- Fe₅CoRh₂ (space group I4/mmm, #139), (001) in-plane biaxial strain of -1.5%: CHGNet 0.3.0 (machine-learned potential) atomic volume 12.6 A^3/atom
- Sb₄Te₃ (space group R3̄m, #166), under uniaxial strain of -4.5% in the [112̄0] direction: DFT-LDA (remark: doubtful: it relaxed to a cell whose proportions differ from the given one's by over 8%) strain energy 10.94 meV atom⁻¹, uniaxial tensile stress (negative in compression) -2.510 GPa
- GaS (gallium monosulfide) (space group R3̄m, #166), uniaxial ε_[112̄0] = +2.4%, ε⊥ = 0: r2SCAN meta-GGA me* 0.22 m₀
- MoN (molybdenum mononitride) (space group Pnma, #62): MACE-MPA-0 (machine-learned potential) atomic volume 10.0 A^3/atom; vs measured: MoN (P63mc): volume = 10.01 Å³/atom (diffraction)
- InBiSb₂S₃Te₃ (space group Cm, #8), Cm ordering, 100% unlike pairs: r2SCAN meta-GGA me* 0.20 m₀
- Y₂SiMoO₈ (space group I4̄, #82): mBJ me* 3.13 m₀
- HgBe2SeTe2 (space group C222): DFT (PBEsol) lowest Γ-point phonon frequency excluding acoustic modes (imaginary reported as negative) -28.38 1/cm
- Mn₃CoNi₄ (space group P4/mmm, #123): DFT-LDA magnetic moment per atom 0.76 Bohr magnetons per atom
- NbV₄Rh₅ (space group P4/mmm, #123): r2SCAN meta-GGA cell length a 2.750 Å, cell length c 18.35 Å, crystal density 9.705 g/cc, ⟨dNN⟩ 2.640 Å
- NiPtCu₆ (space group P4/nmm, #129): r2SCAN meta-GGA density of states within about 0.4 eV of the Fermi energy 0.382 states/eV per atom
- Ca₃P₂O₈ (space group Cmce, #64): PET-OMat-S (machine-learned potential) atomic volume 13.1 A^3/atom; vs measured: Ca3P2O8 (R-3m): volume = 11.42 Å³/atom (diffraction)
- La3Ni2 (space group I4/mmm): DFT (PBEsol) lowest Γ-point phonon frequency excluding acoustic modes (imaginary reported as negative) 26.24 1/cm
- CaS₂O₅ (space group C2/c, #15): HSE06 hybrid DFT calculated band-gap energy 5.35 eV
- Na₂SnBrI₃ (space group I4mm, #107): DFT (PBEsol) me* 0.14 m₀
- VTaMnGe (space group F4̄3m, #216): PBEsol+SOC density of states within about 0.2 eV of the Fermi energy 1.278 states/eV per atom
- AgNa₄Cl₅ (space group Immm, #71): DFT-LDA atomic volume 20.1 A^3/atom
- FePt₆In (space group P4/mmm, #123): r2SCAN meta-GGA magnetic moment per atom 0.64 Bohr magnetons per atom
- MgYAu2 (space group P4/mmm): PBEsol+SOC density of states within about 0.2 eV of the Fermi energy 0.495 states/eV per atom, mean magnitude of the group velocity on the Fermi surface 6.370 10⁵ m/s
- MoW₂Al₆ (space group C222, #21): DFT (PBEsol) reflectivity at 589 nm 44.92 %, index of refraction at 589 nm 2.166, index of refraction at 193 nm 1.964, optical extinction coefficient at a wavelength of 193 nm 3.250
- Rb₂SrCdP₂ (space group P4̄m2, #115): WC (remark: doubtful: it includes the strain energy of another functional's geometry) formation energy per atom -0.55 eV per atom
- Pb5Hf3Ti2O15 (space group R3m), at 15 GPa: SevenNet-0+D3(BJ) (machine-learned potential) atomic volume 12.5 A^3/atom
- HfV₆P₄ (space group P6̄m2, #187): r2SCAN meta-GGA crystal density 6.832 g/cc, ⟨dNN⟩ 2.417 Å, cell length a 7.235 Å, cell length c 3.260 Å, mean first-shell distance at the V site 2.566 Å
- sinoite (disilicon dinitride oxide), [100], [010] shear strain component = +1.2%: LAK me* 0.48 m₀
- CdMnSe₂ (space group R3m, #160): PBE0 (remark: not the ground state) magnetic moment per atom 1.25 Bohr magnetons per atom